In experiments on unstrained ZnS (2H, P63mc), the band gap is 3.91 eV (2 K, gap at Gamma). wurtzite zinc sulfide in P6_3mc, #186 ((0001) biaxial strain, ε = +2%) was studied in revPBE+D3(BJ), where its calculated Eg (direct) equals 2.466 eV.
RbO3Br in R3m, #160 was studied in HSE06@PBE, where its calculated Eg (direct) equals 5.244 eV.
Experimentally, unstrained CaS (NaCl type, Fm-3m) has a smallest direct gap of 5.34 eV (single crystal, 2 K, direct gap at X point). Within GW (G0W0 from PBE), rock salt calcium sulfide in Fm-3m, #225 ((001) plane strained biaxially by +1.5%, remaining dimensions unchanged) is found to have a calculated Eg (direct) of 5.013 eV.
In experiments on ZnO (P63mc), the band gap is 3.44 eV. wurtzite ZnO in P63mc was studied in WC, where its calculated Eg (direct) equals 0.913 eV.
In experiments on unstrained Mg2Si (fluorite, Fm-3m), the smallest direct gap is 2.1 eV (Γ15 to Γ1 transition, from optical spectra). beta-magnesium silicide (ε_[001] = -1.5%, uniaxial) was studied in PW91 (remark: doubtful: the gap is so narrow that the bands may be crossed or inverted), where its calculated Eg (direct) equals 1.868 eV.
When Zn2SiO4 (willemite, R-3) is measured, the band gap is 5.4 eV. zinc silicate in Fd-3m, #227 was studied in HSE06@PBE, where its calculated Eg (direct) equals 4.536 eV.
Experimentally, CdS (wurtzite, P63mc) has a band gap of 2.5 eV. rock salt cadmium sulfide was studied in PBE, where its calculated Eg (direct) equals 1.617 eV.
Measurements on unstrained LiCl (NaCl structure, Fm-3m) find a band gap of 9.4 eV. Within GW (G0W0 from PBE), rock-salt LiCl in Fm-3m (-1.5% biaxial strain in the (110) plane) is found to have a calculated Eg (direct) of 9.002 eV.
When BP (F-43m) is measured, the smallest direct gap is 4.25 eV (film, photo- and electroreflectance). Within GW (G0W0 from PBE), zinc blende boron phosphide (+1.5% strain along the [111] axis, no transverse cell relaxation) is found to have a calculated Eg (direct) of 4.087 eV.
lithium sulfide in Fm-3m, #225 (in the unit cell of Li2Se) was studied in PBEsol, where its calculated Eg (direct) equals 3.506 eV.
AlBP2 in R3m, #160 (ε_[0001] = +1.6%, uniaxial) was studied in PBEsol, where its calculated Eg (direct) equals 1.471 eV.
Within HSEsol, YScAlN3 in P3m1, #156 ((0001) biaxial strain, ε = -2%) is found to have a calculated Eg (direct) of 2.434 eV.